AgBS2 (space group I-42d) by GGA-PBEsol -> static dielectric constant ε0 9.9
chalcopyrite CuGaSe2 by PET-OMAD-S (machine-learned potential) -> average volume per atom 21.5 Å³/atom [experiment: volume = 21.76 Å³/atom (293 K, diffraction)]
ScAgAl (space group P-6m2) by GGA-PBEsol (remark: doubtful) -> intrinsic resistivity at 300 K 32.0 μΩ·cm
Ga3B2P3Sb2 (space group R3m), +0.5% biaxial strain in the (0001) plane by GGA-PBEsol (remark: without LO-TO splitting) -> highest-frequency Γ mode without LO–TO splitting 678 1/cm
Cd3Zn2Se3Te2 (space group Cm) by N12 -> formation energy from the elements -0.48 eV/atom
Ba4H4At3I (space group I4mm) by r2SCAN+SOC -> formation energy from the elements -1.31 eV/atom
intermetallic Cd3Zn2Al (space group Cmmm) by r²SCAN -> volumetric mass density 7.104 g/cm^3, lattice parameter a 5.427 Å, unit-cell parameter b 15.59 Å, c lattice constant 2.735 Å, average first-shell bond length around the Cd site 3.041 Å
YRh2B2 (yttrium rhodium boride) (space group Fddd), on the lattice of CaRh2B2 by r²SCAN -> density of states N(E) averaged over approximately EF ± 0.2 eV 0.392 states/eV per atom
ordered Sn0.5Ge2.5C (space group Cmm2), at 6 GPa by PET-OMat-S (machine-learned potential) (remark: doubtful: it relaxed to a cell whose proportions differ from the given one's by over 8%) -> lowest zone-center optical phonon frequency (negative if imaginary) 67.02 1/cm
K3In2Br5 (space group I4/mmm) by PET-OMat-S (machine-learned potential) -> formation energy from the elements -1.44 eV/atom
ordered GeSe0.5S0.5 (space group Pmc2_1) by rVV10 -> formation energy from the elements -0.34 eV/atom
CdZn2S3 (cadmium zinc sulfide) (space group Cc) by r²SCAN -> direction-averaged optical dielectric constant 5.482, n_avg (long-wavelength limit, mean over directions) 2.341
Cd5Sn3Se8 (space group R-3m), -1.5% biaxial strain in the (0001) plane by GGA-PBEsol -> density of states N(E) averaged over approximately EF ± 0.4 eV 0.155 states/eV per atom, energy difference ΔE with respect to the unstrained lattice 3.109 meV atom⁻¹, average in-plane normal stress (+ tensile, − compressive) -1.400 GPa
NaYIn2Br6 (sodium yttrium indium bromide) (space group R3), +5.4% shear strain between [0001] and [11-20] by HISS -> theoretical minimum direct energy gap 4.560 eV, energy difference ΔE with respect to the unstrained lattice 2.009 meV atom⁻¹, shear stress component 0.331 GPa
AlGaSe5 (aluminum gallium selenide) (space group I-4) by HSE -> C33 90.01 GPa, C44 18.09 GPa, VRH Poisson's ratio 0.105, longitudinal sound velocity vl (polycrystalline) 3.285 km/s, S-wave velocity of the polycrystalline material 2.183 km/s, Debye characteristic temperature from elastic data 241.8 K
Rb2P3N3 (space group Fmmm) by BEEF-vdW (remark: doubtful) -> hole effective mass (harmonic mean over directions) 0.944 m₀